Computed values

Q: What does HSE give for Nb$_3$Al$_2$Mo$_3$ (Immm)?
A: The computed band gap is 0.00 eV.

Q: What does MS1 give for Co$_2$AgNi$_2$Al$_5$ (Amm2)?
A: The computed band gap is 0.00 eV.

Task: estimate the r2SCAN+rVV10 result for LaNiO$_6$Br (P312) (remark: not the ground state).
Answer: computed band gap 0.94 eV

Q: What does HSE give for ordered In$_{0.5}$Ga$_{0.5}$P$_{0.25}$Sb$_{0.75}$ (P$\bar{4}$m2)?
A: The computed band gap is 0.42 eV.

Q: What does GGA-PBEsol give for Sc2Se2Te (Immm) (-0.5% biaxial strain in the (001) plane)?
A: The computed band gap is 0.33 eV.

Q: What does TASK give for Nb$_2$Ti$_3$V$_4$ (P$\bar{3}$m1)?
A: The computed band gap is 0.00 eV.

Q: What does evGW0@r2SCAN give for TlVF8 (Amm2)?
A: The computed band gap is 4.62 eV.

Task: estimate the r²SCAN result for CsSn$_2$Br$_5$ (I4/mcm) (+1.5% [110] uniaxial strain).
Answer: computed band gap 2.69 eV
In the lab, unstrained CsSn2Br5 (I4/mcm) shows an optical gap of 3.3 eV (powder, diffuse reflectance).

Q: What does HSE give for purple plague (AuAl$_2$) (Fm$\bar{3}$m) (+2% (111) biaxial strain, out-of-plane dimension fixed)?
A: The computed band gap is 0.00 eV.
Experiment gives unstrained AuAl2 (Fm-3m) a band gap of 0 eV (a metal, no gap).

Task: estimate the HSE result for BaTiSe$_3$ (P3m1).
Answer: computed band gap 1.13 eV
In the lab, BaTiSe3 (P31c) shows a band gap of 0.2 eV (lowest absorption edge in polarised infrared transmission).

Task: estimate the HISS result for Lu$_2$Cu$_2$SrPbS$_6$ (Amm2) (+1.5% [100] uniaxial strain).
Answer: computed band gap 2.90 eV

Task: estimate the HSE result for RbAgC$_2$ (P4$_2$/mmc) (keeping the CsAgC$_2$ lattice).
Answer: computed band gap 3.66 eV

Q: What does GW (G₀W₀@r2SCAN) give for KLiZn$_3$O$_4$ (Cm)?
A: The computed band gap is 3.55 eV.

Task: estimate the PBE0 result for Cd$_3$Mg$_3$S$_2$Te$_4$ (Pm).
Answer: computed band gap 2.38 eV

Task: estimate the HSE result for HgMoF$_6$ (P6$_3$/mmc).
Answer: computed band gap 0.73 eV

Q: What does r2SCAN+rVV10 give for Cr$_3$Cu (Cmmm)?
A: The computed band gap is 0.00 eV.